TiMo6Al (C2/m), neutral Mo vacancy (next to 1 Al, 10 Mo and 3 Ti), 24-atom cell by r²SCAN -> density of electronic states g(E) within roughly 0.4 eV on either side of the Fermi level 0.810 states/eV per atom
Ta-Co compound TaCo₃ (P6₃/mmc), Cu_Co, 1 of 18 replaced by HISS (remark: doubtful: the cells may be in different spin or electronic states, so their differences needn't come from the stated change) -> density of electronic states g(E) within roughly 0.4 eV on either side of the Fermi level 0.341 states/eV per atom
Ti₅C₄O (R3̄m), P_C (site 1 of 2), 1 of 16 replaced by GGA-PBEsol -> density of electronic states g(E) within roughly 0.4 eV on either side of the Fermi level 0.344 states/eV per atom
Pt-Au-Sn compound Pt₆AuSn (P4/mmm), Cu_Au, 1 of 4 replaced by r2SCAN+SOC -> density of electronic states g(E) within roughly 0.4 eV on either side of the Fermi level 0.819 states/eV per atom
barium copper oxide BaCu₃O₄ (Cmmm), Si_Cu (site 1 of 2), 1 of 12 replaced by GGA-PBEsol (remark: doubtful: the moment doesn't fit the electron count, so bands are partly filled on this k-mesh) -> density of electronic states g(E) within roughly 0.4 eV on either side of the Fermi level 0.334 states/eV per atom, electron spin polarization in an energy window around E_F -15.35 %, total magnetic moment per cell 2.357 μB, largest local magnetic moment (spin contribution) 0.296 μB
Mg-Pt-Al compound MgPt₉Al₂ (P4/mmm), Si_Al, 1 of 8 replaced by r2SCAN+SOC -> density of electronic states g(E) within roughly 0.4 eV on either side of the Fermi level 0.611 states/eV per atom
famatinite-type Cu₃AsSe₄, P_Se, 1 of 16 replaced by GGA-PBEsol -> density of electronic states g(E) within roughly 0.4 eV on either side of the Fermi level 0.395 states/eV per atom
yttrium iridium antimonide Y₅Ir₂Sb (Fmmm), Ir_Sb×, 32-atom host supercell by r²SCAN -> density of electronic states g(E) within roughly 0.4 eV on either side of the Fermi level 0.802 states/eV per atom
Sc2TeS (P63/mmc), neutral Sc vacancy, 32-atom cell by HSE -> density of electronic states g(E) within roughly 0.4 eV on either side of the Fermi level 0.315 states/eV per atom
Zr-Fe-Ni compound Zr₄FeNi (I422), Cu_Fe, 1 of 4 replaced by HISS -> density of electronic states g(E) within roughly 0.4 eV on either side of the Fermi level 0.661 states/eV per atom
Pt2Si (I4/mmm) by optB86b-vdW -> density of electronic states g(E) within roughly 0.4 eV on either side of the Fermi level 0.284 states/eV per atom
L12 AlNi₃ by r²SCAN -> density of electronic states g(E) within roughly 0.4 eV on either side of the Fermi level 0.629 states/eV per atom, electron spin polarization in an energy window around E_F -50.50 %, largest local magnetic moment (spin contribution) 0.329 μB [observed: ordered moment = 0.075 μB (cubic Cu3Au type (L1_2), for Ni, magnetisation)]
cesium manganese arsenide CsMnAs (P4/nmm), Mn_As×, 24-atom host supercell by GGA-PBEsol (remark: doubtful: this method may have relaxed the cell to another structure than the given one) -> density of electronic states g(E) within roughly 0.4 eV on either side of the Fermi level 0.609 states/eV per atom
Zr-Rh compound ZrRh₂₆ (Fm3̄m) by LAK -> density of electronic states g(E) within roughly 0.4 eV on either side of the Fermi level 1.261 states/eV per atom
La-Ag-Al compound LaAg₂Al₂ (P4/nmm) by GGA-PBEsol -> density of electronic states g(E) within roughly 0.4 eV on either side of the Fermi level 0.625 states/eV per atom
La-Ir-Pt-Ni compound La₆Ir₂PtNi (R3) by optPBE-vdW -> density of electronic states g(E) within roughly 0.4 eV on either side of the Fermi level 0.788 states/eV per atom
Ti6Pb2O (P-3m1) by GGA-PBEsol -> density of electronic states g(E) within roughly 0.4 eV on either side of the Fermi level 1.053 states/eV per atom
tantalum niobium tungsten sulfide TaNbW₂S₈ (P6̄m2), V_W×, 48-atom host supercell by HSE06+D3(BJ) -> density of electronic states g(E) within roughly 0.4 eV on either side of the Fermi level 0.388 states/eV per atom
La-Sc-Al compound LaScAl₄ (Pmma), Ga_Al (site 1 of 3), 1 of 16 replaced by LDA -> density of electronic states g(E) within roughly 0.4 eV on either side of the Fermi level 0.568 states/eV per atom
L12-ordered CuAu₃, Ga_Cu, x_Ga = 12.5% by OFR2 -> density of electronic states g(E) within roughly 0.4 eV on either side of the Fermi level 0.310 states/eV per atom
Hf₂Se₃Te (C2/m) by GGA-PBEsol -> density of electronic states g(E) within roughly 0.4 eV on either side of the Fermi level 0.166 states/eV per atom
tantalum niobium vanadium nitride Ta₂NbV₂N₅ (P3m1), W_V (site 1 of 2), 1 of 8 replaced by HSE -> density of electronic states g(E) within roughly 0.4 eV on either side of the Fermi level 0.077 states/eV per atom
LaZn2In (Pmma) by BEEF-vdW -> density of electronic states g(E) within roughly 0.4 eV on either side of the Fermi level 0.536 states/eV per atom
Nb2Pd (P4/nmm) by GGA-PBEsol -> density of electronic states g(E) within roughly 0.4 eV on either side of the Fermi level 0.825 states/eV per atom